{"compound": "Ca₂AgN", "space_group": "Cmcm", "system": "neutral vacant N site, 32-atom cell, from the pure elements", "method": "r²SCAN", "remark": "doubtful", "ΔEf [eV]": 2.04}
{"compound": "YRhNiB2C", "space_group": "I-4m2", "system": "(100) surface, 5.4 Å film", "method": "PBEsol", "surface formation energy [J m⁻²]": 2.47}
{"compound": "Ru3Al2B2", "space_group": "Cmmm", "system": "Si substituting for Al, 1 in 10", "method": "r²SCAN", "DOS near EF (about ±0.4 eV) [states/eV per atom]": 0.385}
{"compound": "Mg₃RhPt₂", "space_group": "P3̄m1", "system": "(101̄0)-oriented surface, 3.8 Å film", "method": "optPBE-vdW", "remark": "doubtful: it includes the strain energy of another functional's geometry", "surface formation energy [J m⁻²]": 1.74}
{"compound": "Mg2GeO4", "space_group": "Pbam", "system": "(110) surface, 8.9 Å film", "method": "PBEsol", "ionization energy [eV]": 5.03}
{"compound": "Sc₂RuCo", "space_group": "Fm3̄m", "system": "(110)-oriented surface, 6.6 Å film", "method": "WC", "DOS near EF (about ±0.2 eV) [states/eV per atom]": 1.284}
{"compound": "CaTlTeI", "system": "S replacing I in a sheet, 1 in 9", "method": "r²SCAN+D3(BJ)", "remark": "doubtful", "ionization energy [eV]": 6.21}
{"compound": "Ni", "space_group": "Fm-3m", "method": "r²SCAN", "DOS near EF (about ±0.4 eV) [states/eV per atom]": 1.218, "DOS spin polarization near EF [%]": -75.06, "highest spin magnetic moment among all atomic sites [Bohr magnetons]": 0.708, "expt.": "ordered moment 0.6 μB (for Ni, reduced to saturation at 0 K)"}
{"compound": "SrHgSn", "space_group": "P6₃mc", "system": "(112̄0)-oriented surface, 4.9 Å film", "method": "r²SCAN", "ionization energy [eV]": 3.35}
{"compound": "BeCdO₂", "space_group": "I4̄2d", "system": "(110)-oriented surface, 6.5 Å film", "method": "PBEsol", "electron affinity (EA) [eV]": 4.18}
{"compound": "BiInO₃ (bismuth indate)", "space_group": "Pnma", "system": "(001)-oriented surface, 11.2 Å film", "method": "HSE06", "surface formation energy [J m⁻²]": 0.68}
{"compound": "SrMg₂Rh", "space_group": "Cmcm", "system": "(001)-oriented surface, 12.0 Å film", "method": "r²SCAN", "work function φ [eV]": 3.30}
{"compound": "PbC₄O₄ (lead(II) squarate)", "space_group": "I4₁/amd", "system": "neutral vacant C site (3-fold site), 36-atom cell", "method": "PBEsol", "calculated largest gap near EF [eV]": 1.141, "calculated energy gap between occupied and unoccupied states [eV]": 1.141}
{"compound": "Zr₂Si (dizirconium silicide)", "space_group": "P31m", "system": "Al replacing Si (site 1 of 2), 1 in 9", "method": "r²SCAN", "unit-cell edge length a [Å]": 7.397, "unit cell dimension c [Å]": 3.799, "average of the 9 shortest interatomic distances from the doping site [Å]": 2.821, "atomic volume change ΔΩ/Ω0 [%]": 0.862}
{"compound": "MnPt₂Ag", "space_group": "P2/m", "system": "Au replacing Pt, 1 in 16", "method": "HSE06", "DOS near EF (about ±0.4 eV) [states/eV per atom]": 0.315, "net magnetic moment of the simulation cell (spin only) [Bohr magnetons]": 0.000, "highest spin magnetic moment among all atomic sites [Bohr magnetons]": 4.394}
{"compound": "La6IrO12", "space_group": "R-3", "system": "neutral La interstitial, 38-atom cell", "method": "r²SCAN+D3(BJ)-ATM", "remark": "doubtful: the run may have ended in a false, metastable or unconverged electronic or spin state", "calculated largest gap near EF [eV]": 2.364, "calculated energy gap between occupied and unoccupied states [eV]": 0.000}
{"compound": "BaHfAu₂Ga₂", "space_group": "P6̄m2", "system": "(112̄0)-oriented surface, 8.9 Å film", "method": "WC", "DOS near EF (about ±0.2 eV) [states/eV per atom]": 0.717}
{"compound": "NaTaOCl₄", "space_group": "C2/m", "system": "ultrathin sheet, 2 layers", "method": "r²SCAN+rVV10", "remark": "doubtful: the cells may differ in a second way, such as a distortion that only some of them made, so their differences needn't come from the stated change", "electron affinity (EA) [eV]": 4.81}
{"compound": "GeSi₁₃", "space_group": "Cm", "system": "Ga replacing Si (site 7 of 7), 1 in 65", "method": "r²SCAN", "remark": "doubtful", "substitution energy [eV]": 0.44}
{"compound": "NbW8", "space_group": "I4/mmm", "method": "BEEF-vdW", "DOS near EF (about ±0.2 eV) [states/eV per atom]": 0.419}
{"compound": "In₅Al₂N₂P₅", "space_group": "Imm2", "system": "neutral H at an interstitial site, 28-atom cell, from the pure elements", "method": "SevenNet-l3i5 (machine-learned potential)", "ΔEf [eV]": 0.68}
{"compound": "MgLa₂MnO₆", "space_group": "R3̄", "system": "(112̄0)-oriented surface, 8.2 Å film", "method": "PBEsol", "surface formation energy [J m⁻²]": 1.22}
{"compound": "Sc5Co4Ga", "space_group": "P4/mmm", "system": "(101) surface, 9.2 Å film", "method": "HSE06", "calculated band gap [eV]": 0.00}
{"compound": "Sc₆O₅", "space_group": "C2/m", "method": "SevenNet-l3i5 (machine-learned potential)", "ΔEf [eV atom⁻¹]": -2.68}